First-principles data

According to r2SCAN+rVV10 with independent particles and r2SCAN+rVV10's gap, KSr3SiCl3 (space group Pm-3m) has an independent-particle electronic dielectric constant of 11.68 and a polarization anisotropy of the absorption onset of 0.00 eV. According to r2SCAN with independent particles and HSE06's gap, Ba$_3$Hf$_2$SbO$_9$ (space group P3m1) has an independent-particle electronic dielectric constant of 4.38, a ν$_d$ of 19.4, a polarization anisotropy of the absorption onset of 0.06 eV and an α(589 nm) of 0.00 per μm. At the r2SCAN with independent particles and r2SCAN's gap level, rock-salt CsF (space group Fm-3m) (gap: own, wavelength: 589, thickness: 500) shows an independent-particle electronic dielectric constant of 2.42. Measurements on it find an electronic permittivity of 2.16 (293 K). According to r2SCAN with independent particles and G0W0's gap, InTiO$_3$ (space group P$\bar{3}$1m) has an independent-particle electronic dielectric constant of 4.20. At the r2SCAN+rVV10 with independent particles and HSE06's gap level, RbCuCdI$_6$ (space group P2) shows an independent-particle electronic dielectric constant of 6.24 and a theoretical maximum solar cell efficiency for a film 500 nm thick of 26.5 %. According to an independent-particle absorption spectrum (r2SCAN+rVV10, shifted to HSE06's gap), In2ZrBr6 (space group P4/mnc) has an independent-particle electronic dielectric constant of 5.04, an IPA birefringence Δn(0) in the static limit of 0.013, a static refractive index in the independent-particle approximation of 2.24, a ν$_d$ of 10.3, a polarization anisotropy of the absorption onset of 0.29 eV and a theoretical absorption onset offset E$_{onset}$ − E$_g$ of 0.25 eV. At the r2SCAN with independent particles and HSE06's gap level, NaTi$_2$(AsO$_4$)$_3$ (space group R$\bar{3}$c) shows an independent-particle electronic dielectric constant of 3.37, a ν$_d$ of 25.7, a polarization anisotropy of the absorption onset of 0.12 eV and an α(589 nm) of 0.00 per μm. At the r2SCAN with independent particles and r2SCAN's gap level, BaZnAsH (space group P4/nmm) shows an independent-particle electronic dielectric constant of 8.66 and a polarization anisotropy of the absorption onset of 0.16 eV. At the r2SCAN+rVV10 with independent particles and HSE06's gap level, NaLiSi$_2$C$_4$ (space group P3m1) shows an independent-particle electronic dielectric constant of 5.18, a polarization anisotropy of the absorption onset of 1.49 eV, a theoretical maximum solar cell efficiency for a film 500 nm thick of 17.6 % and an α(589 nm) of 0.00 per μm. At the r2SCAN+rVV10 with independent particles and HSE06's gap level, TaI2Cl2 (space group Immm) shows an independent-particle electronic dielectric constant of 5.73, a theoretical maximum solar cell efficiency for a film 500 nm thick of 12.3 % and an α(589 nm) of 0.44 per μm. According to r2SCAN with independent particles and HSE06's gap, AgMoO2(AsO4) (space group Pna21) has an independent-particle electronic dielectric constant of 4.33, a ν$_d$ of 16.1, a polarization anisotropy of the absorption onset of 0.07 eV and an α(589 nm) of 0.00 per μm. At the r2SCAN with independent particles and HSE06's gap level, NaSr$_4$B$_3$N$_6$ (space group Im$\bar{3}$m) (gap: HSE06, wavelength: 589, thickness: 500) shows an independent-particle electronic dielectric constant of 3.84. According to r2SCAN+rVV10 with independent particles and HSE06's gap, (BrCl)2(BrF3) (space group P1) has an independent-particle electronic dielectric constant of 3.91, a ν$_d$ of 11.0, a polarization anisotropy of the absorption onset of 0.34 eV, a theoretical maximum solar cell efficiency for a film 500 nm thick of 2.6 % and an α(589 nm) of 0.00 per μm. According to r2SCAN+rVV10 with independent particles and HSE06's gap, LiCuZrS$_3$ (space group Cmc2$_1$) (gap: HSE06, wavelength: 589, thickness: 500) has an independent-particle electronic dielectric constant of 8.04. According to r2SCAN+rVV10 with independent particles and HSE06's gap, Ti2O3(C2O4) (space group C2/m) (gap: HSE06, wavelength: 589, thickness: 500) has an independent-particle electronic dielectric constant of 4.02. According to r2SCAN+rVV10 with independent particles and HSE06's gap, P$_8$S$_3$ (space group R3) has an independent-particle electronic dielectric constant of 6.18, a polarization anisotropy of the absorption onset of 0.06 eV, a theoretical maximum solar cell efficiency for a film 500 nm thick of 8.4 % and an α(589 nm) of 0.00 per μm. At the r2SCAN+rVV10 with independent particles and HSE06's gap level, beta-AgI (space group P6$_3$mc) shows an independent-particle electronic dielectric constant of 4.59, a polarization anisotropy of the absorption onset of 0.06 eV, a theoretical maximum solar cell efficiency for a film 500 nm thick of 11.0 % and an α(589 nm) of 0.00 per μm. Experimentally, it has an electronic permittivity of 4.2 (β (wurtzite)). At the r2SCAN+rVV10 with independent particles and r2SCAN+rVV10's gap level, KInTe$_2$ (space group I4/mcm) (gap: own, wavelength: 589, thickness: 500) shows an independent-particle electronic dielectric constant of 7.62. At the PBE+D3 with independent particles and HSE06's gap level, SbSeI (space group Pnma) (gap: HSE06, wavelength: 589, thickness: 100) shows an independent-particle electronic dielectric constant of 11.93. At the r2SCAN with independent particles and HSE06's gap level, Hg6Sb2OF12 (space group P1) shows an independent-particle electronic dielectric constant of 3.49, a ν$_d$ of 14.5, a polarization anisotropy of the absorption onset of 0.28 eV, a theoretical maximum solar cell efficiency for a film 500 nm thick of 2.2 % and an α(589 nm) of 0.00 per μm. At the r2SCAN+rVV10 with independent particles and HSE06's gap level, Mo$_3$Se$_2$S$_4$ (space group P$\bar{6}$2m) shows an independent-particle electronic dielectric constant of 10.75, a polarization anisotropy of the absorption onset of 0.75 eV, a theoretical maximum solar cell efficiency for a film 500 nm thick of 16.4 % and an α(589 nm) of 0.11 per μm. According to r2SCAN with independent particles and HSE06's gap, Cd$_2$Al$_3$O$_6$ (space group I$\bar{4}$3m) has an independent-particle electronic dielectric constant of 3.45, a ν$_d$ of 15.1, a polarization anisotropy of the absorption onset of 0.00 eV and an α(589 nm) of 0.00 per μm.